Simulation summary

Formula & Space group & Case & Functional & Remark & Result & measured \\
\hline
SrAu$_{2}$Al$_{2}$ (100) & #129 & - & DFT-r2SCAN & - & vacuum work function 3.79 eV & - \\
Ti$_{2}$Pd$_{3}$ & #63 & - & DFT-r2SCAN & - & atomic volume 15.4 Å^3/atom & volume = 15.33 Å³/atom (diffraction) \\
AlS & R3m & - & DFT-HSE06 & - & calculated minimum direct band gap 3.30 eV & - \\
ZnRh$_{2}$O$_{4}$ (zinc rhodium oxide) & #227 & (111) facet & r2SCAN+rVV10 & may be polar & γ$_{surf}$ 2.07 J m-2 & - \\
Ruddlesden-Popper Ba$_{2}$ZrO$_{4}$ & - & - & Boltzmann equation in r2SCAN & - & proportion of κ$_{L}$ due to wave-like phonon tunnelling at room temperature (Boltzmann equation, r2SCAN) 8.36 %; highest-to-lowest directional ratio of lattice thermal conductivity κ$_{l}$ at room temperature obtained by solving the BTE with r2SCAN force constants 1.29; minimum principal component of κ$_{ph}$(300 K) from the BTE at the r²SCAN level 3.03 W/mK; r2SCAN average phonon linewidth-to-frequency ratio at room temperature 4.5 %; orientation-averaged phonon thermal conductivity at room temperature from r²SCAN Boltzmann transport calculations 3.62 W/mK & - \\
Ra$_{3}$TiTa$_{4}$O$_{15}$ & #7 & - & DFT-r2SCAN & - & net magnetization 0.00 μB per atom & - \\
CaAg3Ge & P4/nmm & - & r2SCAN+rVV10 & - & shear modulus μ 26 GPa; Young's modulus E 69 GPa & - \\
Ca$_{2}$La$_{2}$MgTi$_{3}$O$_{12}$ & #1 & - & DFT-r2SCAN & - & calculated minimum direct band gap 2.68 eV & - \\
ordered TiGe$_{0.5}$Si$_{1.5}$ & #59 & - & DFT-r2SCAN & - & net magnetization 0.00 μB per atom & - \\
Ba$_{2}$Sn$_{3}$O$_{8}$ & #12 & - & Boltzmann equation in r2SCAN & - & proportion of κ$_{L}$ due to wave-like phonon tunnelling at room temperature (Boltzmann equation, r2SCAN) 3.40 %; highest-to-lowest directional ratio of lattice thermal conductivity κ$_{l}$ at room temperature obtained by solving the BTE with r2SCAN force constants 1.58; lowest directional κ$_{L}$ at room temperature (r2SCAN) 5.12 W/mK; r2SCAN BTE mode-averaged phonon linewidth normalized by frequency at room temperature 1.75 %; orientation-averaged phonon thermal conductivity at room temperature from r²SCAN Boltzmann transport calculations 6.56 W/mK & - \\
hexagonal GST-147 & - & - & r2SCAN+D4 & - & net magnetization 0.00 μB per atom & - \\
Al$_{8}$Se & #139 & - & DFT-r2SCAN & - & hyperbolic bandwidth 0.00 eV; CIE 1976 a,b chroma 1; L* value 96.2; CIELAB red–green component -1; CIE b* 0.0; plasma energy (minimum over polarisation directions) 9.05 eV & - \\
Ga$_{5}$Ge & #65 & - & r2SCAN, from the optical spectrum & - & free-carrier plasma frequency ω$_{p}$ 10.86 eV & - \\
Cu$_{2}$MgGeTe$_{4}$ (110) & #121 & - & r2SCAN+rVV10 & may be polar & γ$_{surf}$ 0.55 J m-2 & - \\
Mg2Co5B4 & Fmmm & - & DFT-r2SCAN & - & incompressibility 183 GPa & - \\
TiV$_{2}$O$_{4}$ & #227 & - & r2SCAN+rVV10 & - & incompressibility 193 GPa & - \\
Tl$_{5}$Nb$_{2}$S$_{4}$Br$_{9}$ & #71 & - & DFT-HSE06 & - & calculated minimum direct band gap 2.61 eV & - \\
CdBe$_{4}$Te$_{5}$ & #119 & - & DFT-HSE06 & - & net magnetization 0.00 μB per atom & - \\
brownmillerite dicalcium aluminate & - & - & DFT-r2SCAN & - & max. principal κ$_{L}$ (300 K, BTE, r2SCAN) 6.24 W/mK & - \\
CaVO$_{2}$ & #166 & temperature: 300, mass of: Ca, mass: 50.9 & Boltzmann equation in r2SCAN+U, with Ca's mass set to 50.9 & without scattering by spins & lattice thermal conductivity along the b axis at room temperature (BTE, r2SCAN+U) with the atomic mass of one element modified 28.91 W/mK; phonon thermal conductivity in the c direction at room temperature from the BTE with r2SCAN+U force constants and an artificial mass for one element 26.64 W/mK & - \\
zinc-blende CdS & F-43m & - & DFT-r2SCAN & - & high-frequency dielectric constant 5.50; lowest zone-center optical phonon frequency 228 cm^-1; highest zone-centre vibrational frequency including the LO shift 293 cm^-1 & electronic permittivity = 5.27 (zincblende) \\
Mn$_{5}$Fe (010) & #65 & - & DFT-r2SCAN & - & vacuum work function 4.04 eV & - \\
Sc$_{4}$GaS$_{3}$ (20-23) & #194 & - & DFT-r2SCAN & - & γ$_{surf}$ 1.01 J m-2 & - \\
layered perovskite Sr2MoO4 & I4/mmm & (101) surface & DFT-r2SCAN & - & γ$_{surf}$ 1.22 J m-2 & - \\
KIn$_{2}$Sb$_{2}$ & #194 & - & r2SCAN+rVV10 & - & formation energy -0.32 eV per atom & - \\
Ag2ZnSnTeS3 & P1 & - & DFT-HSE06 & - & net magnetization 0.00 μB per atom & - \\
Ti2NbPd & P4/mmm & - & r2SCAN+rVV10 & - & ω$_{p}$,mid/ω$_{p}$,max (principal values) 1; solar absorptivity of a planar surface 35 %; T$_{vis}$ (daylight, 200 nm thick film) 0.00 %; plasmonic figure of merit −ε′/ε″ at 555 nm 0.40; spectral reflectance at 555 nm 63 %; absolute reflectance anisotropy between polarizations at 555 nm 14 points & - \\
Ti3Pt2Zn & Pmma & (100) surface & DFT-r2SCAN & - & γ$_{surf}$ 1.88 J m-2 & - \\
Mg$_{2}$CdO$_{3}$ & #71 & - & r2SCAN0, of the electrons alone, at long wavelengths & - & Δn 0.049; optical refractive index 1.852 & - \\
BiInTe & #62 & - & DFT-r2SCAN & - & net magnetization 0.00 μB per atom & - \\
Mg3In2S6 & C2/m & (110) surface & DFT-r2SCAN & - & γ$_{surf}$ 0.47 J m-2 & - \\
PbZrO$_{4}$ & #88 & - & r2SCAN+rVV10 & - & D$_{calc}$ 8.32 g/cm³; formation energy with respect to competing phases 38 meV per atom; cohesive energy (E$_{coh}$) 5.79 eV per atom & - \\